DFT results

Task: estimate the r2SCAN+D3(BJ) result for S3Se2TeTi3 in #146.
Answer: cell volume per atom 21.5 Å³ per atom

Task: estimate the DFT-PBEsol result for EuILa2O4 in #123.
Answer: elastic modulus C44 15.53 GPa, largest local magnetic moment (spin contribution) 6.103 μB, Poisson's ratio (Voigt–Reuss–Hill average) 0.277, aggregate compressional wave velocity V_P 3.884 km/s, speed of sound (shear waves, polycrystal) 2.157 km/s and elastic-constant Debye temperature T_D 265.3 K

Q: What does MS-PBEl give for Hf4O in Pm-3m?
A: The cell volume per atom is 17.9 Å³ per atom.

Q: What does DFT-PBEsol give for Ru2Si in #225?
A: The lattice parameter a is 5.568 Å, the volumetric mass density is 8.858 g/cm³, the mean nearest-neighbor separation is 2.411 Å, the smallest first-neighbour distance of silicon is 2.411 Å and the longest Si–neighbour distance in the first coordination sphere is 2.411 Å.
Experiment gives Ru2Si (orthorhombic, Pnma) a density of 9.75 g/cm³.

Task: estimate the DFT-HSE06 result for Sc2Se2Te in Immm.
Answer: theoretical energy gap 1.46 eV

Task: estimate the DFT-HSE06 result for AlCu2GaSe4 in #82 (+5.4% shear strain between [110] and [001]).
Answer: mean nearest-neighbor separation 2.411 Å, smallest first-neighbour distance of selenium 2.387 Å and longest Se–neighbour distance in the first coordination sphere 2.450 Å

Task: estimate the r2SCAN+rVV10 result for AlMnO3 in #148 (remark: not the ground state).
Answer: theoretical energy gap 0.00 eV

Q: What does DFT-PBEsol give for calcium tungstate (CaWO4) in #88?
A: The Voigt–Reuss–Hill shear modulus is 28.72 GPa, the VRH-averaged elastic modulus E is 77.12 GPa, the elastic modulus C11 is 142.8 GPa, the elastic modulus C12 is 70.63 GPa, the elastic modulus C13 is 45.93 GPa and the elastic modulus C33 is 128.7 GPa.
In the lab, it shows a shear modulus of 37.4 GPa (scheelite, single crystal, 298 K, isotropic average), a Young's modulus of 96 GPa, a C11 of 143 GPa (single crystal, 293 K), a C12 of 65.9 GPa (4.2 K, ultrasound velocities), a C13 of 50.4 GPa (single crystal, 293 K) and a C33 of 128 GPa (single crystal, 293 K).

Task: estimate the DFT-PBEsol result for Au2CaP2Sr in #164.
Answer: E_form -0.94 eV per atom

Task: estimate the PET-OMAD-S (machine-learned potential) result for CuZnIn in F-43m.
Answer: E_form 0.04 eV per atom

Q: What does DFT-r2SCAN give for yttrium fluoroselenide (YSeF) in #186?
A: The cell volume per atom is 20.9 Å³ per atom.
Experimentally, YSeF (Pnma) has a volume of 21.28 Å³/atom (diffraction).

Task: estimate the DFT-r2SCAN result for anatase TiO2 in I41/amd (+1.5% shear strain between [100] and [001]).
Answer: mean nearest-neighbor separation 1.932 Å, smallest first-neighbour distance of titanium 1.931 Å and longest Ti–neighbour distance in the first coordination sphere 1.987 Å

Task: estimate the DFT-HSE06 result for AlAu2BaGe in #22.
Answer: theoretical energy gap 0.00 eV

Q: What does PET-OMat-S (machine-learned potential) give for Ge2Pd in #58?
A: The cell volume per atom is 18.1 Å³ per atom.

Task: estimate the r2SCAN+D4 result for Mg2Se2Te3Zn3 in #160.
Answer: theoretical energy gap 1.45 eV

Q: What does DFT-r2SCAN give for Cs2Te5 in C2/m?
A: The electron band mass is 0.33 m₀.

Q: What does DFT-PBEsol give for C6NbTa4Ti in #156?
A: The bulk modulus is 325 GPa.

Q: What does PET-OMat-S (machine-learned potential) give for hexagonal magnesium boron nitride (+1.6% biaxial strain in the (10-10) plane)?
A: The energy relative to the unstrained structure is 3.535 meV per atom and the mean in-plane normal stress in the tension-positive convention is 2.730 GPa.

Q: What does DFT-r2SCAN give for CoIrTa in #194?
A: The lowest ω_opt(Γ) (< 0 if imaginary) is 113.0 cm-1.

Q: What does DFT-r2SCAN give for MgNScZr2 in #123 (+2.4% biaxial strain in the (001) plane, other dimensions held)?
A: The lowest ω_opt(Γ) (< 0 if imaginary) is 173.8 cm-1.

Q: What does PET-MAD-S 1.6 (machine-learned potential) give for Au2InY in #139?
A: The Γ-point frequency of the computational cell's topmost phonon branch is 158.6 cm-1.

Task: estimate the DFT-r2SCAN result for Al6InN7 in #160.
Answer: theoretical direct band gap 1.777 eV

Q: What does DFT-HSE06 give for Ga2Na2Se3Te in #5?
A: The mean distance between the tellurium site and the 2 closest atoms is 2.617 Å.

Q: What does DFT-HSE06 give for N2NbTiZr2 in #38?
A: The N(E) within ~0.2 eV of E_F is 0.337 states/eV per atom.